{"compound": "potassium manganese bromide K2MnBr4", "space_group": "I4/mmm", "system": "at the lattice parameters of Rb2MnBr4", "method": "PBEsol+SOC", "net magnetic moment [μB/atom]": 0.71}
{"compound": "intermetallic Y2Ag2MgGa2", "space_group": "P1", "system": "ordered Cm structure", "method": "r²SCAN+D3(BJ)-ATM", "calculated band gap [eV]": 0.00}
{"compound": "lanthanum niobium oxide La5Nb2O12", "space_group": "C2/m", "system": "uniaxial strain ∥ [100]: +1.5%", "method": "DFT (r2SCAN)", "density of states within about 0.4 eV of the Fermi level [states/eV per atom]": 0.105, "energy relative to the unstrained cell [meV/atom]": 1.723, "uniaxial stress, positive in tension [GPa]": 2.488}
{"compound": "C8H10", "space_group": "P21/c", "method": "rVV10", "mean electron effective mass [m_e]": 2.13}
{"compound": "intermetallic Mn3Sn", "space_group": "Pm-3n", "method": "DFT-PBEsol", "remark": "not the ground state", "net magnetic moment [μB/atom]": 1.12}
{"compound": "intermetallic Sc5HfCu4", "space_group": "P4/mmm", "method": "r²SCAN+rVV10", "calculated band gap [eV]": 0.00}
{"compound": "lutetium gold telluride LuAuTe2", "space_group": "R-3m", "method": "DFT (r2SCAN)", "formation energy [eV/atom]": -0.74}
{"compound": "Hg2Sn2AsSb3", "space_group": "Fmm2", "method": "DFT (r2SCAN)", "volume [Å³/atom]": 33.3}
{"compound": "carbon dioxide", "space_group": "P42/mnm", "method": "PBEsol+D3", "lowest optical phonon at the zone centre (negative if imaginary) [cm⁻¹]": 120.5}
{"compound": "lead strontium titanium oxide PbSrTi2O6", "space_group": "P4/mmm", "method": "DFT-PBEsol", "remark": "doubtful", "mean electron effective mass [m_e]": 0.61}
{"compound": "Pd6PTe2", "space_group": "I4mm", "method": "DFT-PBEsol", "calculated band gap [eV]": 0.00}
{"compound": "Al5NPAs3", "space_group": "R3m", "system": "under 3 GPa pressure", "method": "hybrid DFT (HSE06)", "volume [Å³/atom]": 19.1}
{"compound": "lead tin sulfide Pb5Sn2S7", "space_group": "C2/m", "system": "under 2 GPa pressure", "method": "HSEsol", "calculated band gap [eV]": 0.20}
{"compound": "intermetallic Hf5MoIr4", "space_group": "P4/mmm", "method": "HISS", "volume [Å³/atom]": 17.5}
{"compound": "C10H6O6", "space_group": "C2/c", "system": "at 3 GPa", "method": "HSE06+D3", "calculated band gap [eV]": 3.19}
{"compound": "intermetallic MnAu2Ag6", "space_group": "P-1", "system": "uniaxial strain ∥ [100]: -2%", "method": "DFT-PBEsol", "calculated band gap [eV]": 0.00}
{"compound": "C28H30O2S2", "space_group": "P-1", "system": "at 1.5 GPa", "method": "r²SCAN+D3(BJ)", "longest distance from S to its first shell of neighbours [Å]": 1.744, "change in volume [%]": -8.976}
{"compound": "Cu2HgPbS3Se", "space_group": "P1", "system": "50% unlike-species pairs, P1 ordering", "method": "DFT (r2SCAN)", "formation energy [eV/atom]": -0.29}
{"compound": "2H-niobium disulphide", "system": "uniaxial strain ∥ [11-20]: -2%", "method": "GFN1-xTB (tight binding)", "remark": "doubtful: this method may have relaxed the cell to another structure than the given one", "volume [Å³/atom]": 15.6}
{"compound": "intermetallic Mo2WCo5Ni4", "space_group": "Pmm2", "method": "DFT (r2SCAN)", "density of states within about 0.4 eV of the Fermi level [states/eV per atom]": 1.100}
{"compound": "2H-VS2", "space_group": "P63/mmc", "method": "r²SCAN+rVV10", "density of states within about 0.2 eV of the Fermi level [states/eV per atom]": 0.177, "spin polarisation near the Fermi level [%]": -47.94, "largest spin moment on one atom [μB]": 0.985}
{"compound": "intermetallic La4Ir3Zn", "space_group": "Pmm2", "system": "uniaxial strain ∥ [100]: +1.5%", "method": "DFT (r2SCAN)", "volume [Å³/atom]": 24.8}
{"compound": "cesium palladium cadmium bromide Cs2PdCdBr6", "space_group": "I4/mmm", "method": "DFT-PBEsol", "remark": "doubtful: two programs disagree under PBEsol", "hole mass (harmonic mean over directions) [m_e]": 1.931}
{"compound": "cadmium mercury sulfide Cd2Hg3S5", "space_group": "R3m", "system": "uniaxial strain ∥ [1-100]: +1.2%", "method": "SOGGA", "volume [Å³/atom]": 25.0}
{"compound": "C5H5NO3S", "space_group": "P21/c", "system": "under 3 GPa pressure", "method": "r²SCAN+D3(BJ)", "calculated smallest direct gap [eV]": 3.146}
{"compound": "titanium niobium tin sulfide Ti2NbSnS8", "space_group": "P2/m", "method": "BEEF-vdW", "density of states within about 0.4 eV of the Fermi level [states/eV per atom]": 0.356}
{"compound": "Mg2InO4", "space_group": "I4/mmm", "method": "optPBE-vdW", "density of states within about 0.2 eV of the Fermi level [states/eV per atom]": 0.867}
{"compound": "MgCu2GeSe4", "space_group": "I-42m", "method": "rSCAN", "calculated band gap [eV]": 0.44}
{"compound": "intermetallic Y2Ag", "space_group": "P-62m", "method": "DFT-PBEsol", "density of states within about 0.2 eV of the Fermi level [states/eV per atom]": 0.805}
{"compound": "C5H9F4Hg2NO2", "space_group": "P1", "method": "HSE06+D3", "density [g/cm³]": 4.046, "mean distance to the nearest neighbour [Å]": 1.334, "lattice constant a [Å]": 6.370, "lattice constant b [Å]": 8.453, "lattice constant c [Å]": 9.846, "mean distance from the F site to its first shell of neighbours [Å]": 2.110}
{"compound": "tungsten(VI) oxytetrabromide", "space_group": "I4", "system": "under biaxial strain of -2.25% in the (001) plane", "method": "DFT (LDA)", "volume [Å³/atom]": 22.6}
{"compound": "KSrCO3F", "space_group": "P-6m2", "system": "-3% biaxial strain in the (0001) plane", "experimental value": "unstrained KSrCO3F (P-6m2): volume 16.07 Å³/atom (293 K, diffraction)", "method": "WC", "volume [Å³/atom]": 15.1}